First-principles data

When W₈Ta₂Zr (space group C2/m) is calculated with PET-MAD-S 1.6 (machine-learned potential), the formation enthalpy is -0.02 eV/atom. When MnIr₅Hf₂ (space group Amm2) is calculated with PET-OMat-S (machine-learned potential), the bulk elastic modulus is 222 GPa. We ran TASK on HfSe3 (space group P21/m) and found that its median optical transition energy is 5.202 eV. We ran r2SCAN+D3(BJ) on OsHBr₂Cl₄ (space group C2/m) (under biaxial strain of -3% in the (100) plane, other dimensions fixed) and found that its total magnetic moment per atom is 0.38 Bohr magnetons per atom. When GeIBr₂ (space group C2/m) (under 2 GPa) is calculated with r2SCAN+D3(BJ), the average electron effective mass is 0.72 m_e. When AgAlO2 (space group P63/mmc) (+1.2% shear strain between [11-20] and [1-100]) is calculated with GLLB-SC (remark: doubtful), the orientationally averaged effective hole mass (harmonic average) is 3.764 m_e. When Ge2S3H2 (space group R-3) (-1.5% biaxial strain in the (0001) plane) is calculated with r2SCAN+D3(BJ), the cell volume per atom is 20.0 A^3/atom. We ran GGA-PBEsol on Ti₄Sn₃SrO₁₂ (space group Amm2) (uniaxial strain ∥ [010]: -1%) and found that its cell volume per atom is 13.0 A^3/atom. When Co₂Mn₃ (space group C2/c) is calculated with BEEF-vdW, the density of states within about 0.2 eV of the Fermi energy is 1.400 states/eV per atom. We ran DD-r2SCANH on GaKSe₂ (space group I4̄2d) and found that its theoretical lowest direct band-gap energy E_dir is 3.340 eV. We ran GGA-PBEsol on NbZn2Ge (space group P4/mmm) and found that its D_calc is 8.200 g/cm³, its mean nearest-neighbour distance is 2.698 Å, its unit-cell parameter a is 3.816 Å, its c-axis lattice parameter is 4.120 Å and its mean distance d_avg of the 12 nearest atoms from the Ge site is 2.771 Å. We ran HSE06 on ZrLaN₂ (space group R3̄m) (remark: doubtful: it includes the strain energy of another functional's geometry) and found that its formation enthalpy is -1.69 eV/atom. We ran MGGAC on carborundum (space group P3m1) and found that its average electron effective mass is 0.36 m_e. In the lab, SiC (α, wurtzite, P63mc) shows an electron mass of 0.6 m_e. We ran SOGGA on GaAs₅Se₆Te₃ (space group P3m1) (under biaxial strain of +3% in the (0001) plane, other dimensions fixed) and found that its theoretical band gap is 0.19 eV. When SnNiCuSe₄ (space group Imma) is calculated with HSE06, the theoretical band gap is 0.00 eV. We ran MACE-MPA-0 (machine-learned potential) on PbMg₂S₃ (space group P3̄m1) and found that its cell volume per atom is 20.8 A^3/atom. When Sn₄In₄SbAs₃ (space group P4̄3m) is calculated with HSE06, the theoretical band gap is 0.00 eV. We ran AM05 on ScSbSTe₂ (space group Imm2) and found that its density of states within about 0.2 eV of the Fermi energy is 0.462 states/eV per atom. When Al₃Ru₄Nb (space group Cmmm) is calculated with PET-MAD-S 1.6 (machine-learned potential), the relative energy vs. P4/mmm ordering is 28.25 meV/atom. When cerium fluorosulfide (space group P4/nmm) (+0.75% isotropic strain within the (001) plane) is calculated with PET-OMat-S (machine-learned potential), the cell volume per atom is 18.5 A^3/atom. In experiments on unstrained CeSF (P4/nmm), the volume is 18.45 Å³/atom (diffraction). We ran PET-MAD-S 1.6 (machine-learned potential) on AlGa₂BP₃Sb (space group P3m1) (-0.75% isotropic strain within the (0001) plane) and found that its cell volume per atom is 19.7 A^3/atom. When NbTiCrN₃ (space group I4mm) is calculated with r²SCAN (remark: not the ground state; doubtful), the orbital moment m_orb of the most strongly magnetic element is -0.022 μB. We ran M06-HF on CuAlSiTe4 (space group I-4) (-1% biaxial strain in the (001) plane) and found that its theoretical band gap is 6.17 eV. We ran GGA-PBEsol on Pd₆CuSb₂ (space group P6̄2m) and found that its formation enthalpy is -0.31 eV/atom.